First-principles data

In₅IrY₃ [P6̄2m, hexagonal], neutral indium monovacancy (V_In), In-rich regime by r2SCAN -> E_f 1.77 eV
ErMgPd [P6̄2m, hexagonal] by r2SCAN -> volume 21.0 A^3/atom
AgO (argentic oxide) [P2₁/c, monoclinic], start: HSE06 by GW (G0W0@HSE06) -> calculated band-gap energy 0.98 eV; vs experiment: band gap 1.0 eV (lower end of a quoted experimental range)
KYMnO4 [Pbcm] by r2SCAN (remark: the magnetic order is undecided) -> maximum on-site magnetic moment 2.27 Bohr magnetons, saturation magnetisation μ_0M_s 0.39 T, ferromagnetic stabilization energy relative to the lowest competing magnetic order 0.0 meV per magnetic atom
Si20S39 [P1] by r2SCAN+rVV10 -> K0 31 GPa
(001)-oriented BeReTi₂ surface [Pmma, orthorhombic] by PBEsol -> E_vac − EF 3.83 eV
Nb₂O₅ (diniobium pentoxide) [I4̄, tetragonal] by r2SCAN -> volume 13.8 A^3/atom; vs experiment: Nb2O5 (C2/c): volume 11.91 Å³/atom (diffraction)
CoGd₁₆O₄₀Si₇ [P1, triclinic] by r2SCAN -> E_f -3.46 eV/atom
As₂MnO₆ [P6₃/mcm, hexagonal] by r2SCAN+U -> density ρ 5.24 g/cm^3, E_hull (compound itself excluded from the hull) 11 meV atom⁻¹
Mg9Al2P8 [Cc], (111) surface by r2SCAN (remark: may be polar) -> surface energy σ 0.78 J/m2
NaSrCaSiO4F [Ima2] by r2SCAN -> volume 12.3 A^3/atom
B2O3 [Pc] by r2SCAN -> magnetic moment 0.00 μ_B/atom